First-principles data

With hybrid DFT (HSE06), we obtain for marcasite RuP2 (geometry optimized with r2SCAN) a theoretical band gap of 1.06 eV. When it is measured, the optical gap is 1.0 eV (ceramic, 298 K, approximate, sintered, diffuse reflectance).

Calculations on BaY2CuO5 (space group Pnma) with B3LYP yield an a of 12.255 Å, a b of 5.705 Å and a unit-cell edge length c of 7.272 Å. Experimentally, it has a = 12.188, b = 5.662, c = 7.132 Å (diffraction, on the paper's own axes).

Calculations on Ba1 Nd2 O5 Zn1 (space group No. 140) with HSEsol (remark: 4f levels left out) yield a theoretical band gap of 4.43 eV.

Calculations on 211 MAX phase Ta2AlC with OFR2 yield an a of 3.070 Å and a unit-cell edge length c of 13.885 Å. In the lab, it shows a = 3.07, c = 13.8 Å (MAX phase).

With AM05, we obtain for In1 N1 a bulk modulus B of 133 GPa. When it is measured, the bulk modulus is 125.5 GPa (wurtzite, X-ray diffraction).

Calculations on Fe2 Ga1 Mn1 (space group No. 225) with revTPSS yield a cell volume per atom of 11.0 A^3/atom.

With r²SCAN+rVV10, corrected for spin-orbit coupling, we obtain for Ga1 Hf1 Pd2 (space group No. 225) a formation enthalpy of -0.75 eV/atom.

Calculations on tetragonal ZnF2 with r²SCAN+D3 yield an electronic dielectric constant of 2.42.

Calculations on rocksalt CaTe with revTPSS yield a cell volume per atom of 32.4 A^3/atom. In experiments on it, the volume is 31.93 Å³/atom (diffraction).

With PBE+D3, we obtain for baghdadite (Ca3ZrSi2O9) a formation enthalpy of -3.21 eV/atom.

With PBE0, we obtain for MgB4 (space group Pnma) a cell volume per atom of 8.8 A^3/atom. In the lab, it shows a volume of 9.04 Å³/atom (diffraction).

With PBE+D3, we obtain for α-MgH2 a cell volume per atom of 9.8 A^3/atom. As measured, MgH2 (P42/mnm) has a volume of 10.27 Å³/atom (diffraction).

Calculations on Sc3CrO6 (space group R-3) with optB86b-vdW yield a spin contribution to the Cr magnetic moment of 2.38 μB.

Calculations on I5 Nb1 (space group No. 2) with vdW-DF2 yield an a of 7.330 Å, a b of 7.941 Å, a unit-cell edge length c of 10.817 Å, an interaxial angle alpha of 108.69 °, a β angle of 91.07 ° and an interaxial angle gamma of 116.23 °. As measured, it has a = 7.591, b = 10.322, c = 6.977 Å (X-ray diffraction, on the paper's own axes).

Calculations on L12 Cu3Au (space group No. 221) with optB88-vdW yield a shear modulus (isotropic average) of 41.8 GPa, a polycrystalline Young's modulus E of 114 GPa, an isotropic Poisson ratio ν of 0.365, an elastic stiffness coefficient c11 of 174 GPa, an elastic stiffness coefficient c12 of 124 GPa and an elastic stiffness coefficient c13 of 124 GPa. As measured, it has a C11 of 190.7 GPa (fcc, single crystal, ordered) and a C12 of 135 GPa (L1_2, single crystal, 298 K). As measured, Cu3Au (fcc, Fm-3m) has a Young's modulus of 114.74 GPa (polycrystal).

Calculations on B4 C1 (space group No. 8) with DFT (r2SCAN) yield an electronic dielectric constant of 6.76.